Computed values

Crystal  Space group  System  Functional  Remark  Volume [Å³ per atom]  measured
tetragonal strontium manganese tin germanide (Sr4Mn4Sn3Ge)  I4mm  -  DFT-HSE06  not the ground state; doubtful  28.3  -
cubic cesium copper lead fluoride (Cs2CuPbF6)  Fm-3m  -  DFT-r2SCAN  -  17.9  -
monoclinic SrAg2SiSTe3  Cm  -  r2SCANh+SOC  -  29.5  -
ZrRuFeSn  F-43m  +0.8% uniaxial strain along [110]  DFT (LDA)  -  15.4  -
monoclinic lead tin sulfide (Pb3SnS4)  C2/m  +0.75% isotropic strain within the (001) plane  r2SCAN+SOC  -  26.1  -
tetragonal Zr-V-Ru compound ZrVRu2  P4/mmm  -  DFT-HSE06  -  15.2  -
rhombohedral Mg-Li-Ag compound Mg4LiAg2  R-3m  -  r2SCAN+SOC  -  20.0  -
YAlO3  P3m1  -2% biaxial strain in the (0001) plane  DFT-r2SCAN  -  12.0  unstrained YAlO3 (P63/mmc): volume 12.34 Å³/atom (diffraction)
cubic magnesium zinc indium oxide (MgZnIn4O8)  F-43m  ε_[111] = -2.25%, uniaxial  DFT-PBEsol  -  12.6  -
2H delafossite YCuO2  -  ε_[0001] = +1.6%, uniaxial  r2SCAN+D3(BJ)-ATM  -  15.3  -
orthorhombic SnSiO4  Cmmm  10 GPa  DFT-r2SCAN  -  9.5  -
A15 V3Ir  -  -  DFT-HSE06  -  13.3  volume 13.70 Å³/atom (diffraction)
rhombohedral yttrium chromium nitride (Y2CrN)  R-3m  -1.5% isotropic strain within the (0001) plane  MS-B86bl  -  20.2  -
cubic Zr-Ti-W compound ZrTiW4  F-43m  -  DFT-PBEsol  -  17.5  -
CuAgIn4Sn4  Amm2  -  DFT-r2SCAN  doubtful: it relaxed to a cell whose proportions differ from the given one's by over 8%  24.2  -
zinc-blende SnGe  -  +4.5% isotropic strain within the (001) plane  DFT (LDA)  -  29.0  -
trigonal GeSi2  P3m1  -  HISS  -  20.7  -
CuAt  F-43m  -  DFT-PBEsol  -  29.2  -
hexagonal K-Na-Bi compound K2NaBi  P63/mmc  -3% isotropic strain within the (0001) plane  r2SCAN-L  -  37.8  -
KMgSb  P4/nmm  -  DFT (LDA)  -  29.4  volume 31.65 Å³/atom (diffraction)
tetragonal Zn-Zr compound ZnZr  P4/nmm  -  DFT-r2SCAN  -  18.6  ZnZr (Pm-3m): volume 18.56 Å³/atom (diffraction)
Cu2Zn3  P-3m1  -  DFT-r2SCAN  -  14.1  -
CaZn2Si2  I4/mmm  -  PBEsol+D3  -  17.1  -
NbPd  Pmma  -  DFT (LDA)  -  15.6  -
cubic K-Na-Cd-Sn compound KNaCdSn  F-43m  -  DFT-r2SCAN  -  27.0  -
AlAsO4  I41/amd  -  DFT-r2SCAN  -  9.8  AlAsO4 (P3121): volume 13.61 Å³/atom (173 K, diffraction)
Mg2ZrGeN4  Pmn21  -  PET-OMat-S (machine-learned potential)  -  13.2  -
InB4NAs4  R3m  -  GFN1-xTB (tight binding)  -  13.4  -
cubic lanthanum trialuminide  Pm-3m  -  HISS  -  21.7  -
rutile germania  P42/mnm  ε_[001] = +1%, uniaxial  rigid-ion Morse (force field)  -  9.4  unstrained GeO2 (P42/mnm): volume 9.26 Å³/atom (diffraction)
hexagonal Au-Zn compound AuZn5  P-62m  -1.5% isotropic strain within the (0001) plane  DFT-PBEsol  -  14.2  -
tetragonal rubidium orthovanadate  I-42m  -  DFT-r2SCAN  -  22.6  -